Computed values

compound; symmetry; system; method; remark; result; measured
InGeTe3; R-3; -; vdW-DF3-opt1; -; formation energy -0.16 eV/atom; -
InGa2AlAs4; C2/m; -; HSE06; -; formation energy -0.06 eV/atom; -
ordered CdSe0.5Te0.5; I-42d; at 1.5 gigapascals; r2SCAN; -; average volume per atom 30.9 Å3/atom; -
Zn3Cu; I4/mmm; -; r2SCAN+SOC; -; calculated band gap 0.00 eV; -
In2ZrF6; P-3m1; -; rVV10; -; bulk modulus B0 21 GPa; -
SiP; P-3m1; -; HSE06+D3(BJ); -; calculated minimum direct band gap 2.648 eV; SiP (Cmc21): band gap = 1.71 eV
Li2InAlSe4; I-4; -; PBEsol; -; average volume per atom 24.3 Å3/atom; -
Si5CGe4; R3m; -; r2SCAN+SOC; -; density of states N(E) averaged over approximately EF ± 0.2 eV 0.050 states/eV per atom; -
TaNb3AsBi3; Pmm2; -; PET-OMat-S (machine-learned potential); -; "Hill shear modulus 50.53 GPa; E_VRH 132.7 GPa; Poisson's ratio (Hill) 0.313; longitudinal sound speed in the polycrystalline material 4.124 km s⁻¹; S-wave velocity of the polycrystalline material 2.151 km s⁻¹; Debye temperature (elastic) 255.4 K"; -
HfNb3; P4/mmm; -; PET-OMAD-S (machine-learned potential); -; minimum optical phonon frequency ω_min at the Γ point (imaginary modes negative) 85.87 1/cm; -
Hf2TaV3N6; R32; -; r2SCAN; -; average volume per atom 9.9 Å3/atom; -
NbIr4; I4/m; -; HSE06; -; minimum optical phonon frequency ω_min at the Γ point (imaginary modes negative) 105.8 1/cm; -
Ba2Mg; I4/mmm; -; PBEsol; -; average volume per atom 46.4 Å3/atom; -
In4Co4BiSb3; P-43m; -; r2SCAN; -; minimum optical phonon frequency ω_min at the Γ point (imaginary modes negative) 61.26 1/cm; -
SiGe; Imm2; at 1 GPa; PBEsol on HSE06 bands + SOC; doubtful; "isotropically averaged electron mobility μe at 300 K 4793 cm²/(V s); Tr(μh)/3 at T = 300 K 1769 cm²/(V s)"; -
ordered Ag2PbSTe1.5Se0.5; P1; -; PBEsol; -; "density ρ 6.474 g/cm3; average nearest-neighbor distance 2.568 angstrom; length of lattice vector a 7.190 angstrom; cell parameter along the b axis 7.397 angstrom; c 7.543 angstrom; mean Pb-site bond distance (CN = 4) 2.764 angstrom"; -
Pb7Ge9; P3m1; lattice fixed to that of Sn7Ge9; HISS+SOC; -; calculated band gap 0.00 eV; -
Rb2K3NaO2Te; Pmm2; -; HSE06; doubtful: it includes the strain energy of another functional's geometry; formation energy -1.03 eV/atom; -
ordered Mg0.5Zn0.5S; I-42d; uniaxially strained by +3% along [110]; PBEsol; -; average volume per atom 21.0 Å3/atom; -
In2SnI4; C2/m; at 1 gigapascals; HSE06; -; average volume per atom 38.4 Å3/atom; -
TiMoHfC3; P3m1; -; PET-OMat-S (machine-learned potential); without LO-TO splitting; maximum zone-center phonon frequency (no LO-TO splitting) 670 1/cm; -
ordered In0.5Al1.5BAs3; P3m1; -; N12; -; formation energy 0.02 eV/atom; -
Zr3SiC; Pm-3m; -; BEEF-vdW; -; minimum optical phonon frequency ω_min at the Γ point (imaginary modes negative) 56.34 1/cm; -
MgHfIr2; Fm-3m; -; optB88-vdW; without LO-TO splitting; maximum zone-center phonon frequency (no LO-TO splitting) 318 1/cm; -